MnBi2Te4 (R-3m, no. 166) was studied in r2SCAN, where its lattice parameter a equals 4.338 angstrom and its c lattice constant equals 42.774 angstrom. Measurements on MnBi2Te4 (R-3m) find a = 4.334, c = 40.931 Å (room-temperature powder XRD).
Within rVV10, CaO is found to have a G_iso of 78.6 GPa, an isotropic Young's modulus of 191 GPa, an isotropic Poisson ratio ν of 0.216, a C11 of 221 GPa, a C12 of 57.5 GPa and a C13 of 57.5 GPa. Experiment gives CaO (Fm-3m) a shear modulus of 76.1 GPa (lime, ultrasonic), a Young's modulus of 200 GPa (ceramic), a Poisson's ratio of 0.21 (lime), a C11 of 226 GPa and a C12 of 59 GPa (NaCl type, single crystal, 298 K, adiabatic).